Calculated properties

- SbO2 in No. 225: PW91 DOS near EF (about ±0.2 eV) 0.555 states/eV per atom, average electron speed at the Fermi level 3.334 10⁵ m/s, E − E(C2/c) 241.8 meV per atom
- Sr2TiRuO6 in No. 87, +0.5% biaxial strain parallel to (001): PBE cell length a 5.601 angstrom, c lattice constant 7.891 angstrom, ρ_calc 5.637 g/cm^3, ⟨dNN⟩ 2.115 angstrom, distance from oxygen to the closest atom in its first coordination shell 1.960 angstrom, maximum first-shell bond length around oxygen 1.996 angstrom
- SrNi9P5 in No. 194: PBE V/N 13 Å³ per atom
- L10 NiZn in P4/mmm, -0.5% uniaxial strain along [110]: PBE (remark: without LO-TO splitting) highest Γ-point phonon frequency 250 1/cm
- Ga2AlPAs2 in No. 119: PBEsol harmonic average of the effective mass of holes over crystal directions 0.171 m0
- K2BiAsSnS6 in No. 143, +1% biaxial strain parallel to (0001): HSE06@PBE computed bandgap energy 1.8 eV
- Sb in No. 221: PBE V/N 30 Å³ per atom [expt.: volume 31.55 Å³/atom (diffraction)]
- CsKNO8I in No. 119: LDA V/N 17 Å³ per atom
- W4MoCAs4 in P3m1, -0.75% biaxial strain in the (11-20) plane: r²SCAN DOS near EF (about ±0.2 eV) 0.380 states/eV per atom, elastic strain energy 2.475 meV per atom, average in-plane stress (σxx + σyy)/2 (tensile > 0) -3.622 GPa
- SnGeSi2O8 in No. 10: r²SCAN harmonic average of the effective mass of holes over crystal directions 1.374 m0
- ordered HgSe0.5Te0.5 in No. 115: Stillinger-Weber (force field) (remark: without LO-TO splitting) highest Γ-point phonon frequency 205 1/cm
- Li2MnV3O8 in No. 166, at 2 GPa: AM05+U DOS near EF (about ±0.4 eV) 0.163 states/eV per atom, near-EF spin polarization 99.95 %, highest spin magnetic moment among all atomic sites 3.779 μB
- Tl6SeO6 in No. 148: PBE electron effective mass 0.76 m0
- WS2, sheet, lattice fixed to that of WSe2: PBEsol electron affinity χ 4.6 eV
- IrAgCdSn in No. 4: PBE DOS near EF (about ±0.2 eV) 0.249 states/eV per atom
- Ca2ScNbO6 in P4/mmm: vdW-DF V/N 13 Å³ per atom